First-principles data

crystal & space group & system & functional & remark & bulk modulus [GPa] & measured \\
\hline
GeSi5 & P3m1 & - & PBE & - & 84 & - \\
Zn$_2$AsH & P4/mmm, #123 & - & PBE & - & 77 & - \\
diphosphorus triselenide & P2$_1$/c, #14 & - & PBE+D3(BJ) & - & 21 & - \\
Hg$_4$Zn$_4$S$_3$Te$_5$ & P3m1, #156 & - & Stillinger-Weber (force field) & - & 62 & - \\
MgZn$_4$S$_5$ & I$\bar{4}$m2, #119 & - & PET-MAD-S 1.6 (machine-learned potential) & - & 72 & - \\
Nb$_3$AsP$_2$ & Cm, #8 & Cm ordering, 25% unlike pairs & PET-MAD-S 1.6 (machine-learned potential) & - & 165 & - \\
LiBeP & P4/nmm, #129 & - & PET-OMat-S (machine-learned potential) & - & 59 & - \\
Mg$_3$CdZn$_2$O$_6$ & Cm, #8 & - & MACE-MPA-0 (machine-learned potential) & - & 110 & - \\
lead metasilicate & Pm$\bar{3}$m, #221 & - & revPBE & - & 181 & PbSiO3 (P2/c): bulk modulus 52 GPa (synchrotron X-ray diffraction in a diamond anvil cell with helium) \\
Ba$_2$CaTi$_3$O$_9$ & P4/mmm, #123 & - & rigid-ion Morse (force field) & - & 166 & - \\
CoNiCu & P3m1, #156 & - & EAM (force field) & - & 155 & - \\
PbCdTe$_2$ & C2/m, #12 & - & PBE & - & 46 & - \\
NaLiB2O4 & C2 & - & MACE-MPA-0 (machine-learned potential) & - & 150 & - \\
Sr$_2$MoMnO$_6$ & P4/mmm, #123 & - & PET-OMat-S (machine-learned potential) & - & 127 & - \\
CuGaS2 & R-3m & - & LDA & - & 108 & CuGaS2 (chalcopyrite, I-42d): bulk modulus 96 GPa \\
V$_3$InO$_6$ & R3, #146 & - & MACE-MPA-0 (machine-learned potential) & doubtful & 46 & - \\
ZnSiN2 & R-3m & - & PBEsol & - & 251 & - \\
In$_3$GaSe$_4$ & P3m1, #156 & - & PBE+D3(BJ) & - & 27 & - \\
titanium nitride & Fm$\bar{3}$m, #225 & fixed HfN cell & PET-OMat-S (machine-learned potential) & - & 124 & unstrained TiN (Fm-3m): bulk modulus 270 GPa (polycrystal, 298 K) \\
Ba$_2$SnZrO$_6$ & P4/mmm, #123 & - & PBEsol+U & - & 158 & - \\
CaPbAl4S8 & P422 & - & PET-MAD-S 1.6 (machine-learned potential) & - & 42 & - \\
LiHgP & F$\bar{4}$3m, #216 & - & PBE+D3(BJ) & - & 59 & - \\
Ca$_6$SiGeN$_2$ & Fm$\bar{3}$m, #225 & - & LDA & - & 68 & - \\
FeCoB & Ima2 & - & MACE-MPA-0 (machine-learned potential) & - & 239 & - \\